Q: What does HSEsol give for WTe2 (space group Pmn21)?
A: The lattice constant a is 3.432 angstrom, the b-axis lattice constant is 6.237 angstrom and the unit-cell edge length c is 14.672 angstrom.
In experiments on WTe2 (Pmn21), a = 3.496, b = 6.282, c = 14.073 Å (orthorhombic Td, earlier experimental lattice parameter, on the paper's own axes).

Task: estimate the r²SCAN+D3 result for ZnSm2BaO5 (space group #62) (remark: of the electrons alone, at long wavelengths).
Answer: refraction index 2.08 and optical anisotropy Δn 0.0281

Task: estimate the r²SCAN+rVV10 result for AuI (space group #138).
Answer: E_form -0.03 eV atom⁻¹
Experiment gives AuI (P42/ncm) a formation enthalpy of 0 eV/atom (powder, 298.15 K, evaluated thermochemical table).

Task: estimate the RPBE result for Pb5Ge3O11 (space group P3).
Answer: bulk elastic modulus 22 GPa
Experiment gives it a bulk modulus of 39.44 GPa (trigonal, single crystal, 298 K, Hill average of single-crystal constants, adiabatic, resonance).

Task: estimate the optB88-vdW result for Al2Fe3Si4 (space group #63).
Answer: spin magnetic moment of Fe 0.00 μB

Task: estimate the LAK result for brucite Mg(OH)2 (space group P-3m1).
Answer: G_iso 42.7 GPa, E_iso 103 GPa, isotropic Poisson's ratio 0.203, second-order elastic constant C11 176 GPa, second-order elastic constant C12 49.6 GPa and second-order elastic constant C13 16.2 GPa
Measurements on it find a shear modulus of 35.8 GPa (Brillouin elastic constants), a C11 of 156.7 GPa (brucite, trigonal, single crystal, 300 K, Brillouin scattering), a C12 of 44.4 GPa (brucite (CdI2-type, trigonal), single crystal, 300 K, Brillouin spectroscopy) and a C13 of 12 GPa (brucite, trigonal, single crystal, 300 K, Brillouin scattering).

Task: estimate the HSE result for gamma-Si3N4 (space group #227).
Answer: V/N 8.2 A^3/atom
In the lab, Si3N4 (P63/m) shows a volume of 10.42 Å³/atom (diffraction).

Task: estimate the r²SCAN0 result for orthorhombic SnCd2O4.
Answer: calculated Eg^dir 3.32 eV